Simulation summary

At the PET-MAD-S 1.6 (machine-learned potential) level, CsKPtF$_{6}$ [F$\bar{4}$3m] (+2% [111] uniaxial strain) shows a strain energy of 0.445 meV per atom and a uniaxial stress σ (positive in tension) of 0.372 GPa. According to GW (G₀W₀@PBE), ferroselite (FeSe$_{2}$) (ε$_{biax}$ = +2% in the (010) plane, all other strains zero) has a computed minimum direct band gap of 0.710 eV. At the MACE-MPA-0 (machine-learned potential) level, CaTi$_{2}$Pb$_{2}$ [P4/nmm] (remark: doubtful: it relaxed to a cell whose proportions differ from the given one's by over 8%; without LO-TO splitting) shows an ω$_{max}$(Γ) of 193 cm⁻¹. At the PBEsol level, CrWCuGa [P4mm] (at 12 GPa) shows an average DOS within approximately ±0.4 eV of the Fermi level of 0.633 states/eV per atom and a max. atomic spin moment m$_{s}$ of 1.918 μB. At the PBE level, InGaPSb [P3m1] (+1.2% isotropic strain within the (0001) plane) shows a frequency of the lowest Γ-point optical mode (negative values denote imaginary frequencies) of 44.39 cm⁻¹. At the PBE level, VCoSi [Pnma] (+0.5% isotropic strain within the (001) plane) shows a distance from cobalt to the furthest atom in its first coordination sphere of 2.286 Å and a relative change in the (001) interplanar spacing of -0.373 %. According to revPBE, InAl$_{2}$GaS$_{6}$ [R3] (+2.4% isotropic strain within the (11$\bar{2}$0) plane) has a m$_{e}$* of 0.16 m_e. According to PBE, NaTaO$_{2}$S [P4/mmm] has an E$_{form}$ of -2.10 eV per atom. At the PBE level, Ru2IrNiSi8 [R3m] shows an average DOS within approximately ±0.4 eV of the Fermi level of 0.393 states/eV per atom. According to MACE-MPA-0 (machine-learned potential), Co$_{2}$NiSi$_{6}$ [C2/c] has a ΔE vs. Immm order of 0.583 meV per atom. At the PBEsol level, WRu$_{3}$ [Pmmm] shows a frequency of the lowest Γ-point optical mode (negative values denote imaginary frequencies) of 87.41 cm⁻¹. According to PET-OMAD-S (machine-learned potential), YIn$_{2}$BN$_{4}$ [I4/mmm] has a frequency of the lowest Γ-point optical mode (negative values denote imaginary frequencies) of -504.7 cm⁻¹. According to PBEsol, Ru$_{3}$AuAlB$_{7}$ [Pm] (-1% isotropic strain within the (001) plane) has an average DOS within approximately ±0.4 eV of the Fermi level of 0.263 states/eV per atom and an average in-plane stress (tensile positive) of -2.557 GPa. According to SevenNet-0 (machine-learned potential), Co$_{2}$Ni$_{2}$GeSi$_{3}$ [Pm] has a Voigt–Reuss–Hill shear modulus of 44.21 GPa, a VRH-averaged elastic modulus E of 122.2 GPa, a Hill-averaged Poisson ratio of 0.383, a longitudinal sound speed in the polycrystalline material of 5.920 km s⁻¹, an aggregate shear-wave velocity V$_{S}$ of 2.583 km s⁻¹ and a Θ$_{D}$ (elastic) of 376.4 K. At the WC level, Sr$_{2}$PdO$_{3}$ [Immm] (+1% [001] uniaxial strain) shows a frequency of the lowest Γ-point optical mode (negative values denote imaginary frequencies) of -149.4 cm⁻¹. According to SevenNet-0 (machine-learned potential), ZrSiO$_{4}$ [P$\bar{4}$2$_{1}$m] has an E$_{form}$ of -2.84 eV per atom. In the lab, ZrSiO4 (I41/amd) shows a formation enthalpy of -2024 kJ/mol (298 K, NIST-JANAF thermochemical tables). At the PBE level, KLaTi$_{2}$O$_{6}$ [Amm2] shows a computed minimum direct band gap of 2.553 eV. At the PBE+D3(BJ) level, WMo$_{3}$S$_{8}$ [P$\bar{6}$m2] shows a computed minimum direct band gap of 1.561 eV. At the PET-OMat-S (machine-learned potential) level, GdAgPb [P6$_{3}$/mmc] shows an average volume per atom of 25.5 Å3/atom. According to PBEsol, LaAgO$_{2}$ [R$\bar{3}$m] has a static dielectric constant ε$_{0}$ of 11.8. At the PBEsol+U level, CdCoF4 [Cmmm] (spins ferromagnetic) shows a max. atomic spin moment m$_{s}$ of 2.806 μB. At the PBEsol level, Sn$_{3}$GeTe$_{3}$Se [R3m] (-3% isotropic strain within the (0001) plane) shows a cell parameter a of 8.396 Å, a cell parameter along the c axis of 11.32 Å, a volumetric mass density of 6.417 g/cm3, a mean distance to the closest neighbouring atom of 2.814 Å, a minimum first-shell distance around Sn of 2.807 Å and a distance from tin to the furthest atom in its first coordination sphere of 3.358 Å. According to HSE06@PBE, RbCaBr$_{2}$I [Pmma] has a computed minimum direct band gap of 4.420 eV. According to PBE+U, Gd$_{4}$Zn$_{3}$Si$_{5}$ [P$\bar{6}$m2] has an average volume per atom of 20.0 Å3/atom.